Task: estimate the r²SCAN result for BeZrN2 (P3m1, #156).
Answer: density 5.00 g/cm³, energy above competing phases 192 meV/atom and cohesive energy 6.14 eV/atom

Q: What does r2SCAN+rVV10 give for ThNbRh (P4/nmm, #129)?
A: The net moment is 0.00 μB per atom.

Task: estimate the r2SCAN+rVV10 result for the (110) surface of AlN (F-43m).
Answer: surface energy 2.72 J/m²

Q: What does r2SCAN+rVV10 give for CsSiN2H (Cm, #8)?
A: The volume is 16.0 Å³ per atom.

Q: What does HSE06 give for NaBiO3 (C2/m)?
A: The computed least direct gap is 2.66 eV.

Q: What does r²SCAN give for HeCu4Al8 (Pm-3m) (no spin)?
A: The volume is 14.9 Å³ per atom.

Q: What does r²SCAN give for CsZrF5 (C2/c, #15)?
A: The energy of formation is -3.83 eV per atom.

Task: estimate the r²SCAN result for the La3Tl5 (111) surface (Cmcm, #63).
Answer: surface energy 0.74 J/m²

Q: What does VASP (PBEsol with hybrid band edges) give for Be-doped GaSb (10^18.83 cm⁻³) grown at 700 °C with an anion share of 0.6?
A: The log10 of the holes per cm³ is 18.88, the acceptor level is 0.0101 eV, the log10 of the compensating charge per cm³ is 15.59 and the supersaturation is -0.464 eV.

Task: estimate the PBE result for the (001) surface of LiHfGe (P4/nmm) (another cut).
Answer: surface energy 1.10 J/m²

Task: estimate the r2SCAN+rVV10 result for Cd2GeO4 (cadmium orthogermanate) (Cmcm, #63).
Answer: volume 13.2 Å³ per atom
In experiments on Cd2GeO4 (Pnma), the volume is 13.54 Å³/atom (diffraction).

Task: estimate the r2SCAN+rVV10 result for InGeAsO6 (P312, #149).
Answer: volume 10.4 Å³ per atom